formula; space group; lab value; functional; result
RbPd3AsTe3; R3m; -; r²SCAN+rVV10; net magnetic moment 0.0 μB/atom
AlInPoTe4; No. 82; -; HSE06 with spin-orbit coupling; computed band gap 1.5 eV
AuNaCO3; No. 140; -; r2SCAN meta-GGA; formation energy -1.3 eV/atom
Tl2BrCl; No. 166; -; a fit to the RPA's screening (on r²SCAN's bands); inverse range of the screening 1.14 Å⁻¹
NaLiPtBi; F-43m; -; r2SCAN meta-GGA; net magnetic moment 0.0 μB/atom
ScBa2KTe4; No. 65; -; HSE06 hybrid DFT; computed band gap 1.9 eV
Rb2SeF6; No. 225; -; r2SCAN meta-GGA; volume 18 Å³/atom
strontium manganate(VI); No. 141; -; r2SCAN meta-GGA; "density 3.74 g/cm³; energy above competing phases 39 meV/atom; cohesive energy 4.89 eV/atom; states at Fermi level 0.57 per eV per atom"
PbZrB2O6; No. 148; -; r2SCAN meta-GGA; net magnetic moment 0.0 μB/atom
Th3SbO6; No. 160; -; HSE06 hybrid DFT; computed least direct gap 2.69 eV
Pt2KP; No. 129; -; r2SCAN meta-GGA; "shear modulus 30 GPa; Young's modulus 75 GPa"
AlGaCu2Se4; No. 7; -; r²SCAN with spin-orbit coupling; "Rashba coefficient of the conduction edge in r2SCAN 0.07 eV Å; share of the conduction edge's spins on one axis in r2SCAN 54 %; overall share of the conduction edge's spins on one axis in r2SCAN 54 %; valley splitting of the valence edge in r2SCAN 0.000 meV"
V3Fe4O13; No. 160; -; r²SCAN+U; volume 14 Å³/atom
HfHg2I5Cl; No. 1; -; vdW-DF3-opt2; formation energy -0.7 eV/atom
CoLiRb2F6; No. 166; -; r²SCAN0; band gap by r2SCAN0 5.21 eV
AgInTe2; P-4m2; AgInTe2 (I-42d): formation enthalpy -115 kJ/mol (at 298 K, by electromotive force measurements); r²SCAN+rVV10; formation energy -0.3 eV/atom